Simulation summary

formula  symmetry  system  functional  remark  result  measured
β-zinc pyrovanadate  #12  (001) in-plane biaxial strain of -1.5%  HSE06  -  volume per atom 12 A^3/atom  unstrained Zn2V2O7 (C2/m): volume 12.71 Å³/atom (diffraction)
hexagonal Ca3Au2AgAl3  #189  -  GGA-PBEsol  doubtful  electronic density of states near the Fermi level (within about 0.2 eV) 0.603 states/eV per atom  -
rhombohedral RaCrF6  #166  -  GGA-PBEsol  -  net magnetization 0.2 Bohr magnetons per atom  -
InGa3Sb2As2  P3m1  +2.4% uniaxial strain along [1-100]  PET-MAD-S 1.6 (machine-learned potential)  -  volume per atom 28 A^3/atom  -
tetragonal NpNi2Ge2  #123  +1.5% [001] uniaxial strain  GGA-PBEsol  -  net magnetization 0.0 Bohr magnetons per atom  -
monoclinic Pd8Cu3  #12  -  SevenNet-0 (machine-learned potential)  -  Hill shear modulus 34.21 GPa; VRH Young's modulus 95.87 GPa; ν_VRH 0.401; speed of sound (longitudinal, polycrystalline) 4.381 km s⁻¹; polycrystalline transverse sound velocity 1.781 km s⁻¹; Debye temperature (elastic) 245.7 K  -
orthorhombic Ru2NiAgAl6  #38  -  AM05  doubtful: it includes the strain energy of another functional's geometry  formation enthalpy -0.5 eV atom⁻¹  -
tetragonal K3In2Br5  #139  (100) in-plane biaxial strain of -2.4%  PET-OMat-S (machine-learned potential)  -  volume per atom 37 A^3/atom  -
hexagonal Ti6ZnBi2  #189  in the unit cell of Zr6ZnBi2  r²SCAN  -  theoretical electronic band gap 0.0 eV  -
rhombohedral ordered Hg0.2Cd0.8Se0.4Te0.6  #160  -  r²SCAN  -  formation enthalpy -0.5 eV atom⁻¹  -
wurtzite lithium bromide  #186  at 3 gigapascals  optB88-vdW  -  electron effective mass m* 0.38 mₑ  -
Fe5SbAs3  Imm2  -  r²SCAN  doubtful  volume per atom 16 A^3/atom  -
CuVO3  Im-3  -1% biaxial strain in the (001) plane  BEEF-vdW  -  electronic density of states near the Fermi level (within about 0.4 eV) 0.515 states/eV per atom  -
orthorhombic Ca2V2S3O3  #42  -  r²SCAN  not the ground state; doubtful: it relaxed to a cell whose proportions differ from the given one's by over 8%  maximum atom-resolved spin moment 0.691 Bohr magnetons  -
monoclinic CH7P7O4  #7  at 1.5 gigapascals  rVV10  -  volume per atom 14 A^3/atom  -
hexagonal Nb6FeSb2  #189  in the unit cell of Zr6FeSb2  PBEsol+DMFT  -  max. long-lived d moment (PM state) 0.302 Bohr magnetons; maximum short-time (τ = 0) d-shell moment 1.867 Bohr magnetons; m*/m_band 1.208  -
cubic Pb3GeO5  #215  -  AM05  -  electron effective mass m* 0.22 mₑ  -
hexagonal ZrCo6Si6  #191  +1.12% shear, axes [1-100] and [0001]  r²SCAN  -  electronic density of states near the Fermi level (within about 0.4 eV) 0.536 states/eV per atom; strain energy 0.614 meV/atom; shear stress 1.482 GPa  -
trigonal Cd2SnSSe2  #164  -  PET-OMAD-S (machine-learned potential)  -  volume per atom 23 A^3/atom  -
rhombohedral Li3MoO3H3  #146  -  GGA-PBEsol  -  volume per atom 10 A^3/atom  -
cubic Co3RuAl4  #229  -  MACE-MPA-0 (machine-learned potential)  -  formation enthalpy -0.6 eV atom⁻¹  -
monoclinic CuAg  #11  -  EAM (force field)  doubtful; without LO-TO splitting  highest phonon wavenumber at q = 0 (without LO–TO splitting) 204 cm⁻¹  -
cubic Cs2TlRhCl6  #225  -  GGA-PBEsol  -  hole eff. mass (directional harmonic avg.) 3.314 mₑ; Hill shear modulus 10.93 GPa; VRH Young's modulus 28.56 GPa; elastic constant C11 54.70 GPa; elastic constant C12 9.55 GPa  -
monoclinic PdSiS2Te  #12  -  OFR2  doubtful: it includes the strain energy of another functional's geometry  formation enthalpy -0.5 eV atom⁻¹  -